[GGA-PBEsol] LaZnSn [Ima2], -1.6% uniaxial strain along [010]: volume = 25.1 Å³/atom
[SevenNet-l3i5 (machine-learned potential)] PbAl2SnO6 [R32]: volume = 11.0 Å³/atom
[DFT-LDA] INbP [P-6m2], pressurized to 1.5 GPa: volume = 21.1 Å³/atom
[r2SCAN meta-GGA] AuCu2Sn [F-43m]: volume = 16.0 Å³/atom
[SevenNet-l3i5 (machine-learned potential)] ordered Ta0.5Nb0.5N [P-6m2], P-6m2-type order, 25% pairs of dissimilar atoms: volume = 11.0 Å³/atom
[DFT-LDA] orthorhombic PtSi [Pnma], at 12 GPa: volume = 14.0 Å³/atom; vs expt.: PtSi (Pnma) at ambient pressure: volume 14.95 Å³/atom (diffraction)
[r2SCAN+D3(BJ)] GaB7N8 [Imm2], at 1 GPa: volume = 9.5 Å³/atom
[DFT-LDA] α-Sn [Fd-3m]: volume = 33.7 Å³/atom; vs expt.: volume 34.19 Å³/atom (diffraction)
[PET-OMAD-S (machine-learned potential)] N5Sb4 [I4/m]: volume = 14.7 Å³/atom
[PET-OMAD-S (machine-learned potential)] C3Si2Sn3 [Amm2], pressurized to 6 GPa: volume = 16.5 Å³/atom
[WC] MgPd [P4/mmm]: volume = 15.7 Å³/atom; vs expt.: MgPd (Pm-3m): volume 15.19 Å³/atom (diffraction)
[SevenNet-0 (machine-learned potential)] AlIn2N3 [Cmc2_1], (100) biaxial strain, ε = +1.5%: volume = 14.4 Å³/atom